formula & space group & system & measured & theory & remark & result \\
\hline
Sn3GeSi2N8 & Pm & +0.8% biaxial strain in the (010) plane & - & GGA-PBE & - & electron effective mass m* 0.22 m_e \\
fluorite-type IrO2 & - & - & IrO2 (P42/mnm): formation enthalpy -57.4 kcal/mol (298 K) & GGA-PBE & - & enthalpy of formation -0.39 eV/atom \\
CoNiC2O6 & R-3 & - & - & GGA-PBE & - & a-axis lattice constant 4.661 Å; lattice parameter c 14.95 Å; density 4.207 g/cc; average nearest-neighbour interatomic distance 1.460 Å \\
Pd-Ni-Sn compound PdNiSn8 & C222 & - & - & GGA-PBEsol & - & calculated band gap 0.00 eV \\
SnCdSeTe & Pmm2 & on the lattice of PbCdSeTe & - & GGA-PBE & - & average nearest-neighbour interatomic distance 2.837 Å; average of the 4 shortest interatomic distances from the Sn site 3.039 Å \\
SnC3O8 & C2/m & - & - & GGA-PBEsol & doubtful: it includes the strain energy of another functional's geometry & enthalpy of formation 0.13 eV/atom \\
Pd-Au-In compound PdAuIn8 & C222 & - & - & PET-OMAD-S (machine-learned potential) & - & lowest zone-centre optic mode frequency (negative when imaginary) 29.36 cm⁻¹ \\
OsAl2 & I4/mmm & -0.8% biaxial strain in the (001) plane & - & GGA-PBE & - & lowest zone-centre optic mode frequency (negative when imaginary) 250.6 cm⁻¹ \\
Hg2Cd2S3Se & P3m1 & on the lattice of Hg2Zn2S3Se & - & GGA-PBE & - & average nearest-neighbour interatomic distance 2.491 Å; average of the 4 shortest interatomic distances from the Cd site 2.500 Å \\
Ti2ZrCN2 & I4/mmm & -1.5% biaxial strain in the (110) plane & - & GGA-PBEsol & - & volume 10.3 Å³/atom \\
Co4Ge7Si & C2 & - & - & GGA-PBE & - & average DOS within approximately ±0.4 eV of the Fermi level 0.425 states/eV per atom \\
SiGe & P-3m1 & - & - & GFN1-xTB (tight binding) & - & elastic modulus C44 29.50 GPa \\
cubic SrTiO3 & Pm-3m & +4.5% biaxial strain in the (001) plane, other dimensions held & unstrained SrTiO3 (cubic perovskite, Pm-3m): band gap 3.2 eV & r2SCAN+D3(BJ) & - & calculated band gap 2.02 eV \\
TaVO5 (tantalum vanadium oxide) & P2/m & at 15 GPa & - & GGA-PBEsol & - & maximum first-shell O–neighbour separation r_max 2.021 Å; relative change in volume ΔV/V0 -10.15 % \\
Co-Cu-Al compound CoCuAl & Fmmm & - & - & EAM (force field) & doubtful: it relaxed to a cell whose proportions differ from the given one's by over 8% & volume 13.8 Å³/atom \\
Zn2ScAl3O8 (zinc scandium aluminum oxide) & Cm & - & - & MACE-MPA-0 (machine-learned potential) & - & enthalpy of formation -2.63 eV/atom \\
BiInS2Te & Imm2 & - & - & PET-OMat-S (machine-learned potential) & - & volume 38.8 Å³/atom \\
Ti-Bi compound Ti3Bi & P6_3/mmc & - & - & SevenNet-l3i5 (machine-learned potential) & - & lowest zone-centre optic mode frequency (negative when imaginary) 64.95 cm⁻¹ \\
ScBiAl2O6 (scandium bismuth aluminum oxide) & R3 & -0.8% uniaxial strain along [0001] & - & mBJ & - & calculated lowest direct bandgap 3.941 eV \\
zinc-blende CuCl & - & - & highest zone-centre phonon 173 cm⁻¹ (single crystal, 80 K, Raman) & GGA-PBEsol & without LO-TO splitting & highest Γ-point phonon frequency 168 cm⁻¹ \\
NaYbS2 (sodium ytterbium sulfide) & R-3m & - & - & GGA-PBEsol & without LO-TO splitting & highest Γ-point phonon frequency 283 cm⁻¹ \\
Pb2ZrTiO6 & R3m & - & - & GGA-PBE & - & volume 13.9 Å³/atom \\
Cd3SSe2 & I-4m2 & - & - & Stillinger-Weber (force field) & - & compression modulus 56 GPa \\
willemite-II Si3N4 & - & at 4 GPa & Si3N4 (P63/m) at ambient pressure: volume 10.40 Å³/atom (295 K, diffraction) & GFN1-xTB (tight binding) & - & volume 10.2 Å³/atom \\
TaHfN (tantalum hafnium nitride) & P31m & - & - & GGA-PBEsol & - & enthalpy of formation -1.26 eV/atom \\
C11b NbSi2 & I4/mmm & - & NbSi2 (P6222): volume 14.60 Å³/atom (diffraction) & DFT-LDA & - & volume 14.3 Å³/atom \\
Ta-Fe compound Ta7Fe6 & R-3m & no spin & - & TPSS & - & calculated band gap 0.00 eV \\
B2 WMo & Pm-3m & - & - & revTPSS & doubtful & mean Fermi speed 5.867 10⁵ m/s \\
MnFePtNi & Cmmm & at 4.5 GPa & - & DFT-LDA & - & a-axis lattice constant 7.111 Å; unit-cell edge length b 10.01 Å; lattice parameter c 2.553 Å; density 13.33 g/cc; average nearest-neighbour interatomic distance 2.345 Å; minimum distance from Mn to its nearest neighbors 2.101 Å \\
InGa2Al3P6 (indium gallium aluminum phosphide) & Cm & +0.8% uniaxial strain along [001] & - & GGA-PBEsol & - & volume 21.1 Å³/atom \\
HfZrGe2O8 & P2 & - & - & r²SCAN & - & minimum distance from Hf to its nearest neighbors 2.016 Å; maximum first-shell Hf–neighbour separation r_max 2.158 Å \\
Al2NP & P3m1 & - & - & PET-OMat-S (machine-learned potential) & without LO-TO splitting & highest Γ-point phonon frequency 626 cm⁻¹ \\